Computed values

## Ca3AgZn8 in R3m
r2SCAN results
plasma energy: 4.64 eV
root-mean-square Fermi velocity: 6.31 ×10⁵ m/s
bulk resistivity × electron mean free path: 15.3 ×10⁻¹⁶ Ω m²
minimum unscreened plasma frequency: 4.63 eV
highest plasma frequency ωp in any direction: 4.64 eV
product of bulk resistivity and mean free path (ρ0λ) along the optimal axis: 15.2 ×10⁻¹⁶ Ω m²

## Cu3Rh3S8 in R-3m
r2SCAN results
plasma energy: 1.61 eV
root-mean-square Fermi velocity: 1.30 ×10⁵ m/s
bulk resistivity × electron mean free path: 28.1 ×10⁻¹⁶ Ω m²
minimum unscreened plasma frequency: 1.21 eV
highest plasma frequency ωp in any direction: 1.78 eV
product of bulk resistivity and mean free path (ρ0λ) along the optimal axis: 23.4 ×10⁻¹⁶ Ω m²

## Pd9Sb2Te in P4/mmm
r2SCAN results
plasma energy: 3.36 eV
root-mean-square Fermi velocity: 3.24 ×10⁵ m/s
bulk resistivity × electron mean free path: 15.8 ×10⁻¹⁶ Ω m²
minimum unscreened plasma frequency: 3.35 eV
highest plasma frequency ωp in any direction: 3.38 eV
product of bulk resistivity and mean free path (ρ0λ) along the optimal axis: 15.7 ×10⁻¹⁶ Ω m²

## La3Pd7Ga4 in C2/m
r2SCAN results
plasma energy: 3.26 eV
root-mean-square Fermi velocity: 4.15 ×10⁵ m/s
bulk resistivity × electron mean free path: 20.6 ×10⁻¹⁶ Ω m²
minimum unscreened plasma frequency: 2.45 eV
highest plasma frequency ωp in any direction: 4.03 eV
product of bulk resistivity and mean free path (ρ0λ) along the optimal axis: 14.3 ×10⁻¹⁶ Ω m²

## LiMgPdSn-type MnFeCoGa
r2SCAN results
plasma energy: 2.13 eV
root-mean-square Fermi velocity: 2.19 ×10⁵ m/s
bulk resistivity × electron mean free path: 24.6 ×10⁻¹⁶ Ω m²

## 4Hc-TaSe2 in P63mc
r2SCAN+rVV10 results
plasma energy: 2.06 eV
root-mean-square Fermi velocity: 2.81 ×10⁵ m/s
bulk resistivity × electron mean free path: 35.5 ×10⁻¹⁶ Ω m²
minimum unscreened plasma frequency: 1.15 eV
highest plasma frequency ωp in any direction: 2.39 eV
product of bulk resistivity and mean free path (ρ0λ) along the optimal axis: 25.4 ×10⁻¹⁶ Ω m²
lab value: TaSe2 (P63/mmc): plasma energy = 0.746 eV (along c, from the spectral weight below 2,000 cm⁻¹, by infrared reflectivity, on a single crystal)

## CaRuIrAs2 in I-4m2
r2SCAN results
plasma energy: 3.94 eV
root-mean-square Fermi velocity: 5.49 ×10⁵ m/s
bulk resistivity × electron mean free path: 18.2 ×10⁻¹⁶ Ω m²
minimum unscreened plasma frequency: 3.88 eV
highest plasma frequency ωp in any direction: 4.04 eV
product of bulk resistivity and mean free path (ρ0λ) along the optimal axis: 16.2 ×10⁻¹⁶ Ω m²

## Pt3Cu in R-3m
r2SCAN results
plasma energy: 7.28 eV
root-mean-square Fermi velocity: 5.22 ×10⁵ m/s
bulk resistivity × electron mean free path: 5.72 ×10⁻¹⁶ Ω m²
minimum unscreened plasma frequency: 4.99 eV
highest plasma frequency ωp in any direction: 8.19 eV
product of bulk resistivity and mean free path (ρ0λ) along the optimal axis: 4.55 ×10⁻¹⁶ Ω m²

## Mg2Pd5Si3 in Cmc21
r2SCAN results
plasma energy: 3.85 eV
root-mean-square Fermi velocity: 5.40 ×10⁵ m/s
bulk resistivity × electron mean free path: 19.5 ×10⁻¹⁶ Ω m²
minimum unscreened plasma frequency: 2.76 eV
highest plasma frequency ωp in any direction: 4.90 eV
product of bulk resistivity and mean free path (ρ0λ) along the optimal axis: 12.9 ×10⁻¹⁶ Ω m²

## SnNb3O6 in P63/mcm
r2SCAN results
plasma energy: 2.07 eV
root-mean-square Fermi velocity: 3.08 ×10⁵ m/s
bulk resistivity × electron mean free path: 39.6 ×10⁻¹⁶ Ω m²
minimum unscreened plasma frequency: 0.22 eV
highest plasma frequency ωp in any direction: 2.53 eV
product of bulk resistivity and mean free path (ρ0λ) along the optimal axis: 26.5 ×10⁻¹⁶ Ω m²

## Dy5Si3B in P63/mcm
r2SCAN results
plasma energy: 2.25 eV
root-mean-square Fermi velocity: 2.40 ×10⁵ m/s
bulk resistivity × electron mean free path: 25.3 ×10⁻¹⁶ Ω m²
minimum unscreened plasma frequency: 1.64 eV
highest plasma frequency ωp in any direction: 3.13 eV
product of bulk resistivity and mean free path (ρ0λ) along the optimal axis: 13.1 ×10⁻¹⁶ Ω m²

## Ni2AuAl3 in P4/mmm
r2SCAN results
plasma energy: 6.93 eV
root-mean-square Fermi velocity: 9.19 ×10⁵ m/s
bulk resistivity × electron mean free path: 9.58 ×10⁻¹⁶ Ω m²
minimum unscreened plasma frequency: 6.75 eV
highest plasma frequency ωp in any direction: 7.02 eV
product of bulk resistivity and mean free path (ρ0λ) along the optimal axis: 9.34 ×10⁻¹⁶ Ω m²